compound & symmetry & system & experiment & theory & remark & result \\
\hline
Mg2Si & Fm-3m & -2.25% biaxial strain in the (001) plane, other dimensions held & unstrained Mg2Si (Fm-3m): band gap = 0.77 eV (extrapolated to 0 K) & B3LYP & - & calculated E$_{g}$ 1.21 eV \\
W$_{2}$Si$_{3}$ & No. 139 & - & - & WC & - & D(E) averaged from about 0.2 eV below to about 0.2 eV above E$_{F}$ 0.570 states/eV per atom \\
wurtzite MgSe & P63mc & - & - & DFT-PBE & - & V/N 27.5 A^3/atom \\
TiMoN & No. 109 & - & - & PET-OMat-S (machine-learned potential) & - & elastic tensor component C$_{44}$ 70.75 GPa; ν$_{H}$ 0.336; isotropic aggregate V$_{P}$ 6.555 km/s; S-wave velocity of the polycrystalline material 3.262 km/s; elastic-constant Debye temperature T$_{D}$ 471.1 K \\
rock-salt NbC & Fm-3m & - & - & DFT-PBEsol & - & D(E) averaged from about 0.4 eV below to about 0.4 eV above E$_{F}$ 0.360 states/eV per atom; Drude ħω_p (rms average over x, y and z) 7.574 eV; ρ × λ (directional average) 7.095 10⁻¹⁶ Ω m² \\
cubic BAs & F-43m & -1.5% uniaxial strain along [110] & - & DFT-r2SCAN & - & elastic strain energy 3.241 meV per atom; uniaxial stress (+ tensile, − compressive) -5.038 GPa \\
AlIn$_{3}$N$_{4}$ & No. 215 & - & - & DFT-PBEsol & - & ΔE$_{f}$ -0.35 eV atom⁻¹ \\
Hf$_{3}$MoN$_{4}$ & No. 187 & - & - & DFT-r2SCAN & - & V/N 11.2 A^3/atom \\
L12 ScPd3 & Pm-3m & - & - & rev-vdW-DF2 & without LO-TO splitting & maximum zone-center phonon frequency (no LO-TO splitting) 213 cm-1 \\
B3 BeTe & - & at a pressure of 1 GPa & BeTe (F-43m) at ambient pressure: density = 5.09 g/cm³; BeTe (sphalerite, F-43m) at ambient pressure: a = 5.626 Å (298 K) & DFT-PBEsol & - & lattice parameter a 5.582 Å; crystallographic density D$_{x}$ 5.216 g/cm^3; average nearest-neighbor distance ⟨d$_{NN}$⟩ 2.417 Å; shortest Te–neighbor distance in the first coordination shell 2.417 Å; longest Te bond length in the first coordination shell 2.417 Å; ΔV/V -1.586 % \\
delafossite CuInO$_{2}$ & - & - & volume = 13.60 Å³/atom (diffraction) & PET-OMAD-S (machine-learned potential) & - & V/N 13.7 A^3/atom \\
In$_{4}$P$_{3}$Bi & No. 215 & - & - & DFT-PBEsol & - & isotropic aggregate V$_{P}$ 3.990 km/s; S-wave velocity of the polycrystalline material 2.121 km/s; elastic-constant Debye temperature T$_{D}$ 231.9 K \\